DFT results

Experimentally, CaO (Fm-3m) has a volume of 13.91 Å³/atom (diffraction). With PET-MAD-S 1.6 (machine-learned potential), we obtain for burnt lime (CaO) [P6_3/mmc] a mean atomic volume of 13.8 Å³ per atom.

With HSE06 hybrid DFT, we obtain for InLa2CaS [P4/mmm] a second-order elastic constant C33 of 102.8 GPa, a second-order elastic constant C44 of 20.84 GPa, a ν_VRH of 0.251, an aggregate compressional wave velocity V_P of 4.340 km s⁻¹, a transverse wave speed c_T in a polycrystalline solid of 2.503 km s⁻¹ and an elastic Debye temperature θ_D of 259.7 K.